Simulation summary

1. Rb2TiClBr5 (I4mm): HSE calculated density 3.623 g/cm3, average nearest-neighbor distance 2.743 Å, unit cell dimension a 7.541 Å, c-axis length 10.54 Å, mean distance d_avg of the 6 nearest atoms from the Ti site 2.479 Å
2. rhombohedral Ag₅NiSn₂ (R3m), in the unit cell of Cu₅NiSn₂: r²SCAN computed energy gap 0.00 eV
3. Ba2SrRuSe6 (I4/m): MACE-MPA-0 (machine-learned potential) arithmetic mean of the Voigt and Reuss shear moduli 11.63 GPa, Hill-averaged Young's modulus 32.27 GPa, single-crystal elastic constant C11 60.71 GPa, single-crystal elastic constant C12 56.55 GPa, single-crystal elastic constant C13 24.85 GPa, single-crystal elastic constant C33 94.37 GPa
4. tetragonal In₂CuO₄ (I4/mmm): GGA-PBEsol calculated density 7.389 g/cm3, average nearest-neighbor distance 2.060 Å, unit cell dimension a 3.793 Å, c-axis length 11.16 Å, mean distance d_avg of the 4 nearest atoms from the In site 2.183 Å [measured: a = 3.957, c = 12.08 Å (diffraction)]
5. triclinic Pb₄H₆Cl₁₀Si₄ (P1̄), uniaxially strained by -2.4% along [100]: HSE06+D3(BJ) electron effective mass m* 0.97 m₀
6. Fe4Ir2GaSi (P-4m2): MVS net magnetic moment μ 1.46 Bohr magnetons per atom
7. triclinic SrCu₂SbF₈ (P1̄): TM (remark: doubtful: it includes the strain energy of another functional's geometry) E_form -2.33 eV atom⁻¹
8. rhombohedral NaAlSnPbO₆ (R3): r²SCAN computed energy gap 1.33 eV
9. orthorhombic AgAlSe₂ (silver aluminium selenide) (Amm2): HSE computed energy gap 0.00 eV [measured: AgAlSe2 (chalcopyrite, I-42d): band gap = 2.55 eV]
10. orthorhombic Nb₅W (Cmmm): optB88-vdW density of states N(E) averaged over approximately E_F ± 0.2 eV 1.281 states/eV per atom
11. monoclinic Pt₂S₂SeTe (P2₁/m): r2SCAN+D3(BJ) (remark: doubtful: the gap is so narrow that the bands may be crossed or inverted) computed minimum direct band gap 0.615 eV
12. orthorhombic Lu₂Sc₆SbAs₇ (Imm2), uniaxially strained by +1% along [010]: SG4 volume 21.1 Å³/atom
13. La2CuAu3Sb4 (P-4m2): r²SCAN E_form -0.57 eV atom⁻¹
14. cubic Ni₃Pb (Pm3̄m): PET-OMat-S (machine-learned potential) E_form 0.15 eV atom⁻¹
15. monoclinic Sr₂ZrBiO₆ (P2₁/c), uniaxially strained by -0.75% along [010]: GGA-PBEsol volume 14.5 Å³/atom
16. Y8C2BiAs3 (Amm2): GGA-PBEsol volume 23.4 Å³/atom
17. orthorhombic InSbS₃ (Cmc2₁): r2SCAN+D3(BJ) computed minimum direct band gap 1.417 eV
18. rhombohedral SrPdBr₆ (R3̄): HSE (remark: doubtful: two programs disagree under PBEsol) polycrystalline Poisson's ratio ν (Hill average) 0.316, longitudinal acoustic velocity (polycrystalline average) 2.618 km s⁻¹
19. tetragonal Sc₄CoCu₃ (P4/mmm), under biaxial strain of -2.4% in the (001) plane: r²SCAN (remark: doubtful) max. atomic spin moment m_s 1.233 Bohr magnetons, E_strained − E_unstrained 8.231 meV atom⁻¹
20. monoclinic In₂AlSb₂As (Cm): r²SCAN volume 30.8 Å³/atom
21. rhombohedral InSbSe₂ (R3̄m): RPA@r2SCAN (remark: doubtful: it includes the strain energy of another functional's geometry) E_form -0.29 eV atom⁻¹
22. orthorhombic MnFe (Cmmm): PBEsol+DMFT largest paramagnetic-state d-shell local moment at long times 0.755 Bohr magnetons, max. instantaneous d moment 2.190 Bohr magnetons, effective mass enhancement 1.932
23. triclinic C₁₂H₁₀Cl₂ZnN₂O₄ (P1̄), uniaxially strained by +3% along [100]: HSE06+D3 computed energy gap 3.80 eV
24. Sc3GaAl3N7 (R3m): rSCAN directionally averaged hole effective mass (harmonic mean) 0.663 m₀